chromite (FeCr$_{2}$O$_{4}$) by PET-OMATPES (a learned potential that was trained on r2SCAN), at its own relaxed structure and not DFT's → cell volume per atom 11 Å³ per atom [observed: volume = 10.50 Å³/atom (diffraction)]